TlSe-type InS2Tl (space group I4/mcm, no. 140); WC; calculated energy band gap: 0.73 eV [expt.: InS2Tl (monoclinic layered, C2/c): band gap 2.23 eV (300 K, optical measurements)]
AuIn2 (space group Fm-3m, no. 225), +3% biaxial strain in the (111) plane; DFT (r2SCAN); calculated energy band gap: 0.00 eV [expt.: unstrained AuIn2 (Fm-3m): band gap 0 eV (a metal, no gap)]
N2NaTa (space group R-3m, no. 166); SCAN; calculated energy band gap: 1.60 eV
cubic F2Pb; DFT-PBE; calculated energy band gap: 4.31 eV [expt.: band gap 5.84 eV (298 K, reflectance)]
NaCl-type SeY, +2% biaxial strain in the (001) plane; DFT-PBE; calculated energy band gap: 0.00 eV [expt.: unstrained SeY (Fm-3m): band gap 0 eV (a metal, no gap)]
AlGa2N3 (space group I-4m2, no. 119), -1% biaxial strain in the (001) plane; GLLB-SC; calculated energy band gap: 4.01 eV [expt.: AlGa2N3 (alloy, P63mc): band gap 4.09 eV (film, photoluminescence peak)]
SiSn7 (space group P-43m, no. 215); revPBE; calculated energy band gap: 0.00 eV
Ca3NSb (space group Pm-3m, no. 221), -0.8% uniaxial strain along [001]; DFT (LDA); calculated energy band gap: 0.17 eV